Simulation summary

Ta2AlC MAX phase by revTPSS → G (polycrystalline average) 132 GPa, E (polycrystalline average) 326 GPa, aggregate Poisson's ratio 0.237, single-crystal elastic constant C11 360 GPa, single-crystal elastic constant C12 124 GPa, single-crystal elastic constant C13 136 GPa [experimental value: shear modulus = 121 GPa (211 MAX phase), Young's modulus = 292 GPa (polycrystal, experiment), Poisson's ratio = 0.2 (211 MAX phase)]
scheelite-type KIO4 by r²SCAN → unit-cell edge length a 5.745 Å, lattice constant c 12.479 Å [experimental value: a = 5.734, c = 12.655 Å (tetragonal)]